PtNiSi (P4/nmm) by DFT-r2SCAN → electrical resistivity at 300 K 10.1 uOhm cm [experimental value: PtNiSi (P-62m): resistivity = 273 μΩ cm (polycrystal, 300 K, four-probe)]
Y2Lu2O (P4/mmm) by DFT-PBEsol → calculated density 8.116 g/cm³, mean distance to the closest neighbouring atom 2.573 angstrom, a-axis lattice constant 4.936 angstrom, lattice parameter c 4.567 angstrom, avg. 1NN shell distance (Lu site) 3.245 angstrom
CaMgSe2 (R-3m) by HSE06+BSE → real part of the complex refractive index at 589 nm with excitonic effects 2.603
Be4CdTe5 (I-4m2, No. 119), +1.6% uniaxial deformation along [001] by DFT-HSE06 → average lateral strain -0.484 %
Mg2YAg (F-43m, No. 216) by optPBE-vdW (remark: without LO-TO splitting) → maximum zone-center phonon frequency (no LO-TO splitting) 238 cm⁻¹
Pd2B (C2/m) by DFT-r2SCAN → avg. 1NN shell distance (Pd site) 2.631 angstrom
ordered Al0.4In0.2Ga0.4As (Cm, No. 8) by HLE16 → effective mass of electrons 0.08 m_e
YHfB4 (P6/mmm), 2 + 2 superlattice by DFT-PBEsol → density of states within about 0.4 eV of the Fermi energy 0.232 states/eV per atom
RbMgAuSe2 (Cmme) by DFT-r2SCAN → static dielectric constant 10.5
Ga4BAs5 (I-4m2) by DFT-HSE06 → computed bandgap energy 1.21 eV
Ba3ZnCdSb4 (Cm, No. 8) by r2SCAN+D4+SOC → mean atomic volume 34.2 Å3/atom
SrAl4O7 (C2/c, No. 15), (001) in-plane biaxial strain of +2%, no out-of-plane cell relaxation by DFT-r2SCAN → frequency of the lowest Γ-point optical mode (negative values denote imaginary frequencies) 97.29 cm⁻¹, mean electronic dielectric constant ε∞ 2.642, n∞ (orientational average) 1.625 [experimental value: unstrained SrAl4O7 (C2/c): refractive index = 1.64 (at 589 nm, greatest principal value)]
InGa5P6 (P31m, No. 157) by GFN1-xTB (tight binding) → elastic constant C44 30.48 GPa, VRH Poisson's ratio 0.277, empirically estimated Vickers hardness 5.662 GPa, longitudinal wave velocity of the polycrystalline aggregate 5.563 km s⁻¹, polycrystalline transverse sound velocity 3.091 km s⁻¹, elastic Debye temperature θD 361.0 K
ordered Mg0.5Zn0.5S0.5Se0.5 (R3m, No. 160), at 1.5 GPa by DFT-r2SCAN → (V − V0)/V0 -2.298 %
In2Si2S3O3 (P1, No. 1) by DFT-PBEsol → mean atomic volume 17.1 Å3/atom
Ba2CuPtGe6 (Amm2, No. 38) by rev-vdW-DF2 → density of states within about 0.2 eV of the Fermi energy 0.340 states/eV per atom
TaV2 Laves phase (Fd-3m, No. 227), (111) in-plane biaxial strain of +1.6%, no out-of-plane cell relaxation by HISS → computed bandgap energy 0.00 eV [experimental value: unstrained TaV2 (C-15, Fd-3m): band gap = 0 eV (a metal, no gap)]
Y3Fe2Mg (P4/mmm) by DFT-PBEsol → density of states within about 0.2 eV of the Fermi energy 1.487 states/eV per atom, near-EF spin polarization -53.80 %, G_VRH 23.24 GPa, VRH-averaged elastic modulus E 60.90 GPa, elastic constant C11 91.93 GPa, elastic constant C12 40.30 GPa
InAlN2 (I-42d), -0.5% uniaxial strain along [001] by DFT-HSE06 → computed bandgap energy 2.54 eV [experimental value: Al0.5In0.5N (alloy, wurtzite, P63mc): optical gap = 2.56 eV (film, sputtered on sapphire, degenerate n-type 10^20-10^21 cm-3, Burstein-Moss shifted)]
Ti2PtPd (P4/mmm, No. 123) by EAM (force field) → G_VRH 32.33 GPa, VRH-averaged elastic modulus E 90.34 GPa, elastic constant C11 163.8 GPa, elastic constant C12 125.7 GPa, elastic constant C13 143.3 GPa, elastic constant C33 180.1 GPa
YInV2O8 (I-4, No. 82) by r2SCAN+D3(BJ)-ATM (remark: doubtful) → effective mass of electrons 2.32 m_e
BaPtInSn2 (Imm2, No. 44), (001) in-plane biaxial strain of +1.6%, no out-of-plane cell relaxation by DFT-PBEsol → computed bandgap energy 0.00 eV
Mo2Co3Ag (P-6m2) by DFT-PBEsol → elastic constant C13 129.2 GPa, elastic constant C33 360.0 GPa, elastic constant C44 66.91 GPa, largest on-site spin moment 0.574 μB, VRH Poisson's ratio 0.356, longitudinal wave velocity of the polycrystalline aggregate 5.474 km s⁻¹
IrPdSi2 (Pmc21, No. 26) by DFT-r2SCAN → mean atomic volume 14.5 Å3/atom